Simulation summary

Crystal & Space group & Case & measured & Theory & Remark & Longitudinal speed of sound in a polycrystal [km/s] & Transverse speed of sound in a polycrystal [km/s] & Elastic Debye temperature [K] \\
\hline
W$_{2}$Pt & Fm$\bar{3}$m & - & - & EAM (force field) & - & 3.924 & 1.397 & 176.7 \\
La$_{3}$AlB & Pm$\bar{3}$m & lattice fixed to that of La$_{3}$AlC & - & PET-OMat-S (machine-learned potential) & - & 3.757 & 1.809 & 199.1 \\
B20 CoSi & P213 & - & Debye temperature = 625 K (single crystal, from elastic constants, from measured low-temperature elastic constants) & GGA-PBEsol & - & 7.759 & 4.325 & 653.6 \\
WCu & Pm$\bar{3}$m & - & - & EAM (force field) & doubtful: the cell is unstable against strain in DFT & 5.188 & 2.651 & 366.6 \\
copper (Cu) & - & - & longitudinal speed of sound = 4660 m/s (ultrasonic), transverse speed of sound = 2300 m/s (fcc), Debye temperature = 320 K (fcc, 298 K, calorimetric) & CHGNet 0.3.0 (machine-learned potential) & - & 4.881 & 1.868 & 276.8 \\
MgO & Fm-3m & - & longitudinal speed of sound = 9.692 km/s, transverse speed of sound = 6.05 km/s (periclase, 298 K, isotropic aggregate (VRH)), Debye temperature = 946 K (calorimetric, low-temperature limit) & PET-MAD-S 1.6 (machine-learned potential) & - & 9.785 & 6.164 & 961.2 \\
PbSrHf$_{2}$O$_{6}$ & Fm$\bar{3}$m & - & - & SevenNet-0 (machine-learned potential) & - & 5.727 & 3.195 & 436.5 \\
Na$_{6}$SbAsO$_{8}$ & P23 & - & - & MACE-MPA-0 (machine-learned potential) & - & 4.503 & 2.107 & 285.5 \\
rocksalt lanthanum mononitride & Fm$\bar{3}$m & - & Debye temperature = 300 K (calorimetric) & GGA-PBEsol & - & 5.623 & 3.141 & 396.6 \\
Al$_{3}$PAsSb & Imm2 & - & - & GGA-PBEsol & - & 5.750 & 3.199 & 367.7 \\
nickel (Ni) & - & - & longitudinal speed of sound = 5.6 km/s (isotropic), transverse speed of sound = 3078 m/s, or 3.078 km/s (polycrystal, hard), Debye temperature = 390 K (bulk value) & GGA-PBEsol & - & 6.354 & 3.446 & 524.4 \\
hafnium monophosphide (HfP) & Fm$\bar{3}$m & - & - & PET-OMAD-S (machine-learned potential) & - & 4.908 & 2.552 & 328.1 \\
TiMoCoPt & F-43m & - & - & PET-OMat-S (machine-learned potential) & not the ground state & 4.814 & 2.185 & 302.8 \\
alpha-elemental iron & - & - & longitudinal speed of sound = 5900 m/s (typical value), transverse speed of sound = 3.24 km/s (polycrystal, 295 K), Debye temperature = 464 K (single crystal, from elastic constants, from literature single-crystal elastic constants) & MEAM (force field) & - & 6.043 & 3.304 & 482.6 \\
FeCoAl$_{2}$ & Fm$\bar{3}$m & - & - & MACE-MPA-0 (machine-learned potential) & - & 7.509 & 4.476 & 651.5 \\
rock-salt SnTe & Fm-3m & - & longitudinal speed of sound = 3.23 km/s (298 K), transverse speed of sound = 1838 m/s, Debye temperature = 175 K (cubic NaCl, calorimetric, three-dimensional Debye fit, 50 K to room temperature) & r²SCAN & - & 3.552 & 2.063 & 213.9 \\
Sr2RuSnO6 & Fm-3m & - & - & MACE-MPA-0 (machine-learned potential) & - & 6.241 & 3.382 & 473.7 \\
PdRu3 & Pm-3m & - & - & PET-OMat-S (machine-learned potential) & - & 6.245 & 3.586 & 491.2 \\
ordered Ga$_{0.5}$Al$_{0.5}$Ru & Fm$\bar{3}$m & lattice fixed to that of GaNi$_{2}$Al & - & PET-OMat-S (machine-learned potential) & - & 7.276 & 3.774 & 547.1 \\
HfRh$_{3}$ & Pm$\bar{3}$m & - & Debye temperature = 400 K (Cu3Au type, calorimetric, annealed 3 h at 1700 °C, low-temperature specific heat) & PET-OMat-S (machine-learned potential) & - & 5.220 & 2.843 & 380.5 \\
TiGe & Fm$\bar{3}$m & lattice fixed to that of ZrGe & - & PET-MAD-S 1.6 (machine-learned potential) & - & 3.733 & 1.875 & 229.1 \\
Ga$_{3}$PAsSb & Imm2 & - & - & revPBE+D3(BJ) & - & 4.968 & 2.844 & 326.4 \\
PtVSi & F-43m & - & - & PET-OMat-S (machine-learned potential) & - & 4.632 & 1.884 & 252.6 \\
Cu3Au-type LiAu$_{3}$ & - & - & - & RPBE & - & 2.873 & 1.245 & 161.4 \\